Simulation summary

Compound, Space group, Case, expt., Functional, Remark, Result
Ge2Si, "Cmcm, orthorhombic", "(001)-oriented surface, d_slab = 9.9 Å, hydrogen termination", -, GGA-PBE, -, "distance between the slab's top and bottom atomic planes, not counting H 7.357 Å; smallest separation between two non-hydrogen atoms 2.381 Å"
Cd5S2Se2Te, "I-4m2, tetragonal", "neutral Cd vacancy defect (next to 4 S), supercell size: 30 atoms, reference: pure elements", -, PET-OMat-S (machine-learned potential), -, formation energy 3.6 eV
CdMg2ZnS3Se, Cm, -, -, GGA-PBEsol, -, calculated band-gap energy 2.0 eV
CaLi2O4Si, "I-42m, tetragonal", -, -, GGA-PBEsol, -, calculated largest spacing between adjacent energy levels near the Fermi level 5.330 eV; calculated E_LUMO − E_HOMO 5.330 eV
beta-GaSe, P63/mmc, "sheet, 2 layers", "GaSe (P63/mmc): band gap 3.0 eV (film, doped, 2 layers, 77 K, scanning tunnelling spectroscopy)", HSE06@PBE, -, calculated band-gap energy 2.3 eV
C38-type AlGeMn, -, -, volume 15.15 Å³/atom (diffraction), PET-OMat-S (machine-learned potential), -, average volume per atom 15 Å³/atom
Pb3MgNb2O9, P-3m1, -, -, GGA-PBE, -, average volume per atom 14 Å³/atom
ordered CdS0.5Se0.5, "P3m1, trigonal", "(11-20)-oriented surface, 4.2 Å thick film", -, GGA-PBEsol, -, CBM depth below vacuum 3.8 eV
KNaNbO6Sb, "F-43m, cubic", "neutral Na vacancy defect, supercell size: 40 atoms, reference: pure elements", -, PET-OMat-S (machine-learned potential), -, formation energy 3.5 eV
Si2GeN4, P21/m, "C substituting for N (site 3 of 4), 1 in 16", -, GGA-PBE, -, a 7.789 Å; b-axis lattice constant 2.998 Å; cell parameter along the c axis 7.861 Å; ⟨d⟩ from the doped site to its 3 NNs 1.853 Å; volume change per atom 1.156 %
hexagonal Cl3La, "P63/m, hexagonal", "S incorporated on the Cl sublattice, substituted fraction x = 1/18", -, MACE-MPA-0 (machine-learned potential), -, substitution energy E_sub 2.1 eV
Sn2HfGeN4, Cm, -, -, LDA, -, calculated density 7.652 g/cm³; mean NN distance 1.962 Å; average bond length from Ge to its 4 closest atoms 1.861 Å; average bond length from Hf to its 4 closest atoms 2.040 Å
AsK4PZn, "R3m, rhombohedral", -, -, r2SCAN+D3(BJ), doubtful: it includes the strain energy of another functional's geometry, excess enthalpy over a mechanical mixture of R-3m K4ZnAs2 and R-3m K4ZnP2 0.797 meV per atom
Al7Ni, "P-6m2, hexagonal", "(11-20)-oriented surface, 4.2 Å thick film", -, EAM (force field), -, E_surf 1.2 J m⁻²
Mo3ReS5Te3, "Cm, monoclinic", -, -, PBE+D3(BJ), -, E_form -0.6 eV atom⁻¹
GeHfSi3Ti, "C2, monoclinic", -, -, r²SCAN, -, shortest interatomic distance d_min 2.577 Å